First-principles data

Calculations on Mg6MnO8 (magnesium manganese oxide) in Fm-3m, cubic with r²SCAN yield a site magnetic moment (max.) of 2.55 Bohr magnetons, a saturation magnetic polarisation Js of 0.00 T and a FM stabilisation energy against the most favourable competing order of -3 meV per magnetic atom.
With r2SCAN+rVV10, we obtain for YCu2Ge2 (yttrium copper germanide) in I4/mmm, tetragonal a magnetic moment per atom of 0.00 Bohr magnetons per atom.
With r2SCAN0, we obtain for CaAlSiO4F in C2/c, monoclinic a cell volume per atom of 10.6 Å³/atom. Experiment gives it a volume of 10.75 Å³/atom (diffraction).
With r2SCAN+rVV10, we obtain for Li2Ga2GeS6 in Fdd2, orthorhombic an indirect exciton binding energy including ionic screening of 0.2337 eV, a phonon-screened binding energy Eb of the lowest-energy exciton of 0.2337 eV, a radius aX of the lowest-lying exciton (lattice polarisation included) of 4.2 Å, a phonon energy ħω below which 90% of the lattice screening arises of 53 meV and a relative reduction in binding energy of the lowest exciton (direct or indirect) due to ionic screening of 37 %.
Calculations on MgFeGaO4 (magnesium iron gallium oxide) in P4122, tetragonal (temperature: 300) with r2SCAN+U yield a four-phonon contribution to the total scattering rate of heat-carrying phonons at room temperature (BTE, r2SCAN+U) of 2.6 % and a thermal-conductivity-weighted median phonon mean free path Λ50 at room temperature (Boltzmann transport, r2SCAN with Hubbard U) of 225.4 nm.
With strained cells' levels (r2SCAN, without spin-orbit coupling), we obtain for SrSn2O3 (strontium tin oxide) in Pnma, orthorhombic a valence-band deformation potential of 1.9 eV.
With GGA-PBEsol, we obtain for Ni3InSnSe2 in R-3m (wavelength: 633, thickness: 10) a CIELAB a* − b* of -4.5.
Calculations on the (21-30) surface of Zr6FeBi2 in P-62m with r²SCAN yield a surface energy σ of 1.33 J m⁻².
With HSEsol, we obtain for Cu2TiSe3 (copper titanium selenide) in C2/m, monoclinic a theoretical minimum direct band gap of 1.03 eV, a theoretical Eg^SOC of 0.83 eV, a ρ_calc of 6.06 g/cm³ and a signed distance to the hull of all other phases (positive above) of 8 meV atom⁻¹.
Calculations on Ga4GeAs2Te in I-42m, tetragonal (temperature: 300) with Boltzmann equation in the hybrid HSE06 yield a HSE06-BTE ⟨κl⟩ at room temperature of 16.15 W/m-K, a min. principal κL (300 K, BTE, HSE06) of 14.88 W/m-K, a max/min LTC anisotropy at room temperature (DFT-HSE06 + BTE) of 1.13, an average phonon linewidth as a percentage of frequency at room temperature from a BTE calculation at the HSE06 level of 0.67 % and a fractional contribution of the wave-like channel to κph at room temperature (BTE, HSE06 force constants) of 0.71 %.
With r²SCAN, we obtain for CeCu2In in Fm-3m a bulk elastic modulus of 79 GPa. In experiments on CeCu2In (Fm-3m), the bulk modulus is 97 GPa (295 K, powder X-ray diffraction under pressure).
Calculations on Sc2TeSe2 in Fddd, orthorhombic with r2SCAN+rVV10 yield a cell volume per atom of 25.9 Å³/atom.